Simulation summary

In2Ga3AlP6 (P3m1) by PET-MAD-S 1.6 (machine-learned potential) => cell volume per atom 22.1 Å3/atom
Ba₄Bi₃ (I4̄3d), (111) plane strained biaxially by -0.75% by GGA-PBEsol => cell volume per atom 40.8 Å3/atom [experiment: unstrained Ba4Bi3 (I-43d): volume 41.94 Å³/atom (diffraction)]
Mo₅RuAl₂ (P4̄m2), (110) plane strained biaxially by +0.8% by SevenNet-0 (machine-learned potential) => cell volume per atom 15.4 Å3/atom
CoNi₃ (I4/mmm), uniaxially strained by +2% along [001] by GGA-PBEsol => cell volume per atom 10.5 Å3/atom
BaSnO₂S (P4/mmm), at a pressure of 1.5 GPa by DFT-LDA => cell volume per atom 17.3 Å3/atom
C15 CaPd2 (Fd-3m) by r2SCAN+rVV10 => cell volume per atom 18.7 Å3/atom
SnPb₂S₃ (I4/mmm), uniaxially strained by -1.5% along [001] by AM05+SOC => cell volume per atom 24.7 Å3/atom
Pb2AlNbO6 (Pmm2), -0.75% biaxial strain in the (001) plane by DFT-LDA => cell volume per atom 11.8 Å3/atom
GaAlNAs (Pmm2), (001) plane strained biaxially by +0.75% by GGA-PBE => cell volume per atom 16.7 Å3/atom
LiLaV₂O₇ (I4̄m2), uniaxially strained by +1% along [110] by PBEsol+U => cell volume per atom 11.7 Å3/atom
alpha-quartz silica (P3₂21), at a pressure of 1.5 GPa by GGA-PBE => cell volume per atom 12.8 Å3/atom [experiment: SiO2 (P3221) at ambient pressure: volume 12.55 Å³/atom (diffraction)]
NbW₃S₈ (P6̄m2) by DFT-LDA => cell volume per atom 17.1 Å3/atom
β-LiAl (Fd-3m), at 7.5 GPa by r²SCAN => cell volume per atom 14.1 Å3/atom
hexagonal germanium dioxide, (101̄0) plane strained biaxially by +2% by PET-OMat-S (machine-learned potential) => cell volume per atom 14.8 Å3/atom [experiment: unstrained GeO2 (P3221): volume 13.53 Å³/atom (diffraction)]
alpha-lithium aluminate, uniaxially strained by -1.5% along [0001] by PET-OMat-S+D3(BJ) (machine-learned potential) => cell volume per atom 7.8 Å3/atom [experiment: unstrained LiAlO2 (P41212): volume 10.52 Å³/atom (diffraction)]
Li2MgCd (Fm-3m) by DFT-LDA => cell volume per atom 17.0 Å3/atom
WTiSiGe (Pmm2) by PET-MAD-S 1.6 (machine-learned potential) => cell volume per atom 15.1 Å3/atom
rutile-type iridium oxide by GGA-PBE => cell volume per atom 10.8 Å3/atom [experiment: volume 10.68 Å³/atom (diffraction)]
Pt₃NiGeSi₃ (Pm), at a pressure of 8 GPa by GGA-PBE => cell volume per atom 14.3 Å3/atom
ordered WS₁.₅Se₀.₅ (P6̄m2), P6̄m2 ordering, 20% unlike pairs by r2SCAN+D3(BJ) => cell volume per atom 18.6 Å3/atom
AlB₃N₄ (Pmm2), at a pressure of 0.5 GPa by GFN1-xTB (tight binding) => cell volume per atom 11.0 Å3/atom
MgAl₂ (Cmcm) by PET-MAD-S 1.6 (machine-learned potential) => cell volume per atom 17.8 Å3/atom
InGa2YN4 (P3m1) by PET-MAD-S 1.6 (machine-learned potential) => cell volume per atom 14.1 Å3/atom
InTe (indium monotelluride) (Pnnm) by GGA-PBE => cell volume per atom 33.7 Å3/atom [experiment: InTe (Fm-3m): volume 29.22 Å³/atom (diffraction)]
NaPSeTe (P3m1), at a pressure of 4.5 GPa by GGA-PBE => cell volume per atom 28.4 Å3/atom
ordered Cd₀.₅Zn₀.₅Se (P3m1), at a pressure of 6 GPa by MACE-MPA-0 (machine-learned potential) => cell volume per atom 24.3 Å3/atom
ZrNi₄Zn (F4̄3m) by vdW-DF-cx => cell volume per atom 12.5 Å3/atom
L12 ScGa₃ (Pm3̄m) by DFT-LDA => cell volume per atom 16.0 Å3/atom [experiment: volume 17.17 Å³/atom (diffraction)]
Ga₃AlN₃Sb (P3m1), (0001) plane strained biaxially by +3% by rev-vdW-DF2 => cell volume per atom 15.9 Å3/atom
ordered InSb₀.₂₅As₀.₅P₀.₂₅ (P4̄2m) by PET-OMAD-S+D3(BJ) (machine-learned potential) => cell volume per atom 28.1 Å3/atom
CoNiSi₂ (P2₁), uniaxially strained by -1% along [001] by MACE-MPA-0 (machine-learned potential) => cell volume per atom 10.9 Å3/atom
Pb (Fm-3m) by EAM (force field) => cell volume per atom 30.3 Å3/atom [experiment: volume 30.32 Å³/atom (diffraction)]